Simulation summary

Task: estimate the HLE17 result for LiHfIrSn [F-43m].
Answer: theoretical minimum vertical band gap 1.849 eV

Q: What does r2SCAN meta-GGA give for KF<sub>2</sub> [R-3m]?
A: The mean atomic volume is 21 Å^3/atom.

Task: estimate the HSE06 hybrid DFT result for NaTlZnS<sub>2</sub> [C2/m] (fixed NaTlCdS<sub>2</sub> cell).
Answer: theoretical minimum vertical band gap 2.139 eV

Measurements on ZrTe3 (P21/m) find a volume of 28.95 Å³/atom (293 K, diffraction).
Task: estimate the rVV10 result for ZrTe<sub>3</sub> [P2<sub>1</sub>/m].
Answer: mean atomic volume 30 Å^3/atom

Task: estimate the DFT (PBEsol) result for BaSiSe3 [C2/m].
Answer: direction-averaged optical dielectric constant 6.493 and mean long-wavelength refractive index 2.548

Q: What does HSE06 hybrid DFT give for M-YTaO4 [C2/c] (+3% uniaxial strain along [100], other dimensions held)?
A: The mean nearest-neighbor separation is 1.966 Å, the distance from oxygen to the closest atom in its first coordination shell is 1.863 Å and the longest center-to-vertex distance in the O coordination polyhedron is 1.931 Å.

Task: estimate the SevenNet-l3i5 (machine-learned potential) result for Ta<sub>4</sub>Cu<sub>2</sub>Ni [Cmmm].
Answer: enthalpy of formation 0.0 eV atom⁻¹

Task: estimate the r2SCAN+D3(BJ) result for SrCu<sub>2</sub>Sn<sub>2</sub> [C2/m] (uniaxial strain ε = +2% along [001]).
Answer: mean atomic volume 22 Å^3/atom

Task: estimate the OFR2 result for Hf<sub>3</sub>TaN<sub>3</sub> [R3m] (remark: doubtful: it includes the strain energy of another functional's geometry).
Answer: enthalpy of formation -1.5 eV atom⁻¹

Task: estimate the HSE06 hybrid DFT result for Zn<sub>4</sub>Si [I4/m].
Answer: mean atomic volume 15 Å^3/atom

Task: estimate the r2SCAN+rVV10 result for ordered In<sub>0.2</sub>Ga<sub>0.2</sub>Al<sub>0.6</sub>As [Imm2].
Answer: theoretical VBM–CBM gap 1.5 eV

When GaAl2N3 (alloy, P63mc) is measured, the band gap is 4.87 eV (film, optical transmittance and reflectance).
Task: estimate the DD-RSH-CAM result for GaAl<sub>2</sub>N<sub>3</sub> [P4/nmm] (+1.2% biaxial strain parallel to (110)).
Answer: theoretical minimum vertical band gap 4.301 eV